Calculated properties

- AgIr2Mn9N3 (P-3m1): SevenNet-l3i5 (machine-learned potential) volume 12.1 Å3/atom
- Pt2Mo-type VNi2 (Immm): DFT (PBE) electronic density of states near the Fermi level (within about 0.2 eV) 0.849 states/eV per atom, mean carrier speed at the Fermi energy 3.507 10⁵ m/s
- Sr3NBi (Pm-3m): DFT (PBE) calculated band gap E_g 0.27 eV [experiment: band gap 0.89 eV (powder, diffuse reflectance)]
- HfO4V(100) surface (P-421m), 9.3 Å thick layer: DFT (PBEsol) work function Φ 5.02 eV
- PtS2Se2Sn, 2D sheet: TPSS (remark: doubtful: it includes the strain energy of another functional's geometry) mixing enthalpy ΔH_mix with respect to SnPtS4 and SnPtSe4 in the same 2D structure 21.28 meV atom⁻¹
- BaTe, (110) film, about 10 Å thick: r2SCAN+rVV10 VBM depth below vacuum 4.20 eV
- ScInN2 (P4/mmm), (110) surface, 11.4 Å film: HSEsol calculated band gap E_g 0.87 eV
- PdPtSi2(100) surface (Pmn21), 5.3 Å thick layer: DFT (PBE) electronic density of states near the Fermi level (within about 0.2 eV) 0.392 states/eV per atom
- F2Fe2O8STe (C2): SevenNet-0 (machine-learned potential) (remark: not the ground state) polycrystalline transverse sound velocity 2.754 km s⁻¹, Debye temperature Θ_D from the average sound velocity 381.1 K
- Ta2ZrN3 (P-62m), (10-10) surface, 18.3 Å film: optB88-vdW electronic density of states near the Fermi level (within about 0.2 eV) 0.350 states/eV per atom
- C3Mo2W(11-20) surface (P-6m2), 5.8 Å thick layer: PET-OMat-S (machine-learned potential) surface energy per unit area 3.47 J m-2
- LaYO3 (P3m1), (11-20) surface, 5.7 Å film: optB88-vdW (remark: doubtful: it includes the strain energy of another functional's geometry) surface energy per unit area 1.47 J m-2
- As2Ga4InP3 (R3m): DFT (PBE) lowest optical-branch frequency at the BZ center (negative for an imaginary mode) 37.54 cm^-1
- CSSiZn (R3m): DFT (PBEsol) incompressibility 137 GPa
- CrNaSe2 (R-3m): DFT (LDA) maximum site-projected spin moment 2.808 μ_B [experiment: ordered moment 2.36 μB (for Cr, powder neutron diffraction)]
- t-O2Zr(100) surface, 5.4 Å thick layer: DFT (LDA) calculated band gap E_g 2.54 eV [experiment: bulk O2Zr (tetragonal, P42/nmc): band gap 5.8 eV]
- HgS2Zn(11-20) surface (P3m1), 3.9 Å thick layer: DFT (PBEsol) electron affinity χ 3.86 eV
- BaMn2P2(101) surface (I4/mmm), 3.6 Å thick layer: DFT (PBE) surface energy per unit area 1.11 J m-2
- O2Si, (0001)-oriented slab, thickness ~7 Å, S replacing the outermost O atoms: DFT (PBE) VBM depth below vacuum 7.13 eV
- MgZn4S5, (11-20) film, about 8 Å thick (on the ordered crystal's own axes), with O for the outermost S: DFT (PBE) ⟨d_NN⟩ 2.044 Å, distance between the outermost atomic planes 4.721 Å, distance from a substituted site to the nearest host atom in the film 1.924 Å
- B33 NiZr, Hf dopant on a Zr site (Hf_Zr), 1 in every 12 substituted: DFT (PBE) cell parameter a 3.303 Å, b lattice parameter 9.965 Å, c-axis lattice parameter 4.072 Å, average distance from the dopant site to its 7 nearest neighbors 2.706 Å, relative change in mean atomic volume -0.280 %
- GePt2Si(100) surface (Pmma), 4.9 Å thick layer: r2SCAN+rVV10 (remark: doubtful: it includes the strain energy of another functional's geometry) surface energy per unit area 0.94 J m-2
- CrAs (Pnma), (010) surface, 5.4 Å film: DFT (PBE) work function Φ 4.55 eV
- Ga4SSe3 (P3m1), Ge dopant on a Ga site (Ge_Ga) (site 1 of 4), 1 in every 16 substituted: PBE+D3(BJ) cell parameter a 3.751 Å, c-axis lattice parameter 15.88 Å, average distance from the dopant site to its 4 nearest neighbors 2.530 Å, relative change in mean atomic volume 0.395 %
- MnSe (R-3m): PBE+U maximum site-projected spin moment 4.540 μ_B
- AlAs2Ga (P3m1), Ge dopant on a Ga site (Ge_Ga) (site 2 of 3), 1 in every 9 substituted: DFT (PBEsol) cell parameter a 4.005 Å, c-axis lattice parameter 19.81 Å, average distance from the dopant site to its 4 nearest neighbors 2.513 Å, relative change in mean atomic volume 0.528 %
- CdTe2Zn(11-20) surface (R3m), 6.8 Å thick layer: PBE+D3(BJ) VBM depth below vacuum 5.12 eV
- AlBN2 (P-4m2): DFT (PBE) total (electronic + ionic) dielectric constant 10.5
- Ru2IrAg (Pmmm): DFT (PBEsol) electronic density of states near the Fermi level (within about 0.4 eV) 1.205 states/eV per atom
- Hf2S5SeZr, 2D sheet: DFT (PBE) (remark: doubtful: it includes the strain energy of another functional's geometry) mixing enthalpy ΔH_mix with respect to Hf2ZrS6 and Hf2ZrSe6 in the same 2D structure -0.707 meV atom⁻¹
- NiO4Pt (P2/m), 2D sheet, 2 layers thick: rev-vdW-DF2 VBM depth below vacuum 7.54 eV
- Al3PSb2 (Imm2): PBEsol+D3 calculated lowest direct bandgap 0.788 eV